{"formula": "Mg2CdZn2O5", "sg": "R-3m", "case": "+0.75% uniaxial strain along [1-100]", "xc": "HSE06", "calculated band gap [eV]": 3.1}
{"formula": "Li2PbGeS3Se", "sg": "Cm, no. 8", "case": "biaxially strained by -1% in the (010) plane", "xc": "HISS", "calculated band gap [eV]": 3.1}
{"formula": "PdAl2", "sg": "Fm-3m, no. 225", "case": "sheared by +6.75% between the [110] and [001] axes", "xc": "TM", "calculated band gap [eV]": 0.0}
{"formula": "RuCu5", "sg": "R32, no. 155", "xc": "HSE06", "remark": "doubtful: it includes the strain energy of another functional's geometry", "energy of formation [eV per atom]": 0.3}
{"formula": "AgIn2Ga3S4Se4", "sg": "P2, no. 3", "xc": "DD-PBE0", "calculated band gap [eV]": 1.3}
{"formula": "TiNbC2", "sg": "R3m, no. 160", "xc": "r2SCAN", "lattice constant a [Å]": 3.075, "lattice constant c [Å]": 16.04, "density [g/cm³]": 6.249, "mean distance to the nearest neighbour [Å]": 2.190}
{"formula": "BaCaH2O2At2", "sg": "Cm", "xc": "PET-MAD-S 1.6 (machine-learned potential)", "bulk modulus [GPa]": 20}
{"formula": "Ba2TaSnO6", "sg": "P4/mmm", "case": "-0.75% uniaxial strain along [110]", "xc": "HISS", "calculated band gap [eV]": 0.0}
{"formula": "CuGaSTe", "sg": "P-3m1, no. 164", "xc": "rVV10", "volume [Å³ per atom]": 24}
{"formula": "Sn4Pb2SeTe5", "sg": "P3m1", "xc": "PET-OMat-S (machine-learned potential)", "energy of formation [eV per atom]": -0.4}
{"formula": "Ga2AlP2As", "sg": "I-4m2, no. 119", "case": "biaxially strained by -1.5% in the (001) plane", "xc": "r2SCAN", "strain normal to the (001) plane [%]": 1.330}
{"formula": "Ba2YAu5S6", "sg": "C2/m, no. 12", "case": "same cell size and shape as Ba2YAg5S6", "xc": "PBEsol", "remark": "doubtful", "mean electronic relative permittivity": 10.51, "long-wavelength refractive index (mean over directions)": 3.241}
{"formula": "SrPb5Te6", "sg": "C2/m, no. 12", "xc": "r²SCAN+rVV10", "calculated smallest direct gap [eV]": 1.363}
{"formula": "BaO", "sg": "P4_2/mnm, no. 136", "experimental value": "BaO (Fm-3m): band gap = 3.95 eV", "xc": "HSE06", "calculated band gap [eV]": 2.8}
{"formula": "Li7TaO6", "sg": "R3", "case": "-2.4% biaxial strain in the (0001) plane", "xc": "HSE06", "calculated band gap [eV]": 5.7}
{"formula": "3R-NbS2", "case": "biaxially strained by -1% in the (0001) plane", "xc": "GFN1-xTB (tight binding)", "remark": "doubtful: it relaxed to a cell whose proportions differ from the given one's by over 8%", "volume [Å³ per atom]": 16}
{"formula": "RhPt2Sn", "sg": "P4/mmm, no. 123", "case": "-1.2% axial strain in the [110] direction", "xc": "PET-OMat-S (machine-learned potential)", "energy relative to the unstrained cell [meV/atom]": 1.480, "uniaxial stress, positive in tension [GPa]": -2.368}
{"formula": "ZrVPb", "sg": "I4/mmm, no. 139", "xc": "HSE06", "energy of formation [eV per atom]": -0.1}
{"formula": "Ti3CoIr2Al6", "sg": "Cmmm, no. 65", "case": "under 10 GPa", "xc": "PBEsol", "remark": "without LO-TO splitting", "top optical phonon [cm⁻¹]": 406}
{"formula": "Zr2Fe", "sg": "Cmcm, no. 63", "xc": "PBEsol", "remark": "without LO-TO splitting", "top optical phonon [cm⁻¹]": 243}
{"formula": "Cs2SnBr2Cl2I2", "sg": "Fmmm, no. 69", "xc": "r2SCAN", "highest zone-centre vibration of the computed cell [cm⁻¹]": 276.1, "energy of mixing from Cs2SnBr4I2 and Cs2SnCl4I2 in the I4/mmm structure [meV/atom]": 2.793}
{"formula": "BaPdCuGa", "sg": "R3m, no. 160", "xc": "r2SCAN", "lattice constant a [Å]": 4.389, "lattice constant c [Å]": 16.79, "density [g/cm³]": 6.704, "mean distance to the nearest neighbour [Å]": 2.703}
{"formula": "HfSi3CGe3", "sg": "R3m, no. 160", "xc": "GFN1-xTB (tight binding)", "remark": "without LO-TO splitting", "top optical phonon [cm⁻¹]": 860}
{"formula": "YSeF", "sg": "P4/nmm, no. 129", "xc": "PBEsol", "remark": "doubtful", "hole mass (harmonic mean over directions) [m_e]": 0.495}